Within rev-vdW-DF2, Si2C3 [R3m] (at 1.5 GPa) is found to have a calculated band gap of 0.00 eV.

Within PBE0, YSc2N3 [C2/m] is found to have a calculated band gap of 1.60 eV.

Within r2SCAN+rVV10, FeMo2 [P-3m1] (P-3m1 configuration, 67% heteroatomic pairs) is found to have a calculated band gap of 0.00 eV.

Measurements on Zn2Te3O8 (C2/c) find a band gap of 3.75 eV (single crystal, optical absorption). Within DFT (PBE), zincospiroffite (Zn2Te3O8) is found to have a calculated band gap of 3.24 eV.